When FeGaAs2 (I-42d) is calculated with r2SCAN meta-GGA, the largest atom-resolved magnetic moment is 3.31 μ_B, the magnetisation μ$_{0M}$ is 0.00 T and the energy change from FM to the most stable non-FM ordering is -379.7 meV per magnetic atom.
We ran GGA-PBE on GdBO$_{3}$ (Pnma, #62) and found that its largest atom-resolved magnetic moment is 6.82 μ_B, its magnetisation μ$_{0M}$ is 0.00 T and its energy change from FM to the most stable non-FM ordering is -1 meV per magnetic atom. In the lab, GdBO3 (C2/c) shows a saturation moment per atom of 1.32 μB (powder, 2 K, magnetisation saturated in 9 T).
We ran r2SCAN meta-GGA on scandium magnesium silicide (ScMgSi) (Pnma, #62) and found that its largest atom-resolved magnetic moment is 0.15 μ_B, its magnetisation μ$_{0M}$ is 0.06 T, its abs(P(E$_{F}$)) is 8 % and its energy change from FM to the most stable non-FM ordering is 3 meV per magnetic atom.
When bismuth cobalt manganese oxide (Bi$_{4}$Co$_{3}$MnO$_{12}$) (P4mm, #99) is calculated with r2SCAN meta-GGA, the largest atom-resolved magnetic moment is 2.85 μ_B, the magnetisation μ$_{0M}$ is 0.00 T, the abs(P(E$_{F}$)) is 100 % and the energy change from FM to the most stable non-FM ordering is -185 meV per magnetic atom.
When PrMg2PdGe (I4/mmm) is calculated with r2SCAN meta-GGA (remark: 4f moments left out), the largest atom-resolved magnetic moment is 0.09 μ_B, the magnetisation μ$_{0M}$ is 0.02 T, the abs(P(E$_{F}$)) is 13 % and the energy change from FM to the most stable non-FM ordering is 6 meV per magnetic atom.
When manganese iron iridium germanide (Mn$_{5}$FeIr$_{2}$Ge) (Pmn2$_{1}$, #31) is calculated with r2SCAN meta-GGA, the largest atom-resolved magnetic moment is 3.57 μ_B, the magnetisation μ$_{0M}$ is 0.00 T, the abs(P(E$_{F}$)) is 0.0 % and the energy change from FM to the most stable non-FM ordering is -207 meV per magnetic atom.
We ran r2SCAN+U on orthorhombic Mo$_{3}$Fe$_{2}$O$_{12}$ and found that its largest atom-resolved magnetic moment is 4.03 μ_B, its magnetisation μ$_{0M}$ is 0.00 T and its energy change from FM to the most stable non-FM ordering is -7 meV per magnetic atom. Experimentally, Mo3Fe2O12 (monoclinic, P21/c) has an ordered moment of 4.34 μB (for Fe, 2 K, average over the Fe sites, powder neutron diffraction).
When CdI2-type TiCl2 (P-3m1) is calculated with r2SCAN+U+rVV10, the largest atom-resolved magnetic moment is 1.54 μ_B and the magnetisation μ$_{0M}$ is 0.00 T.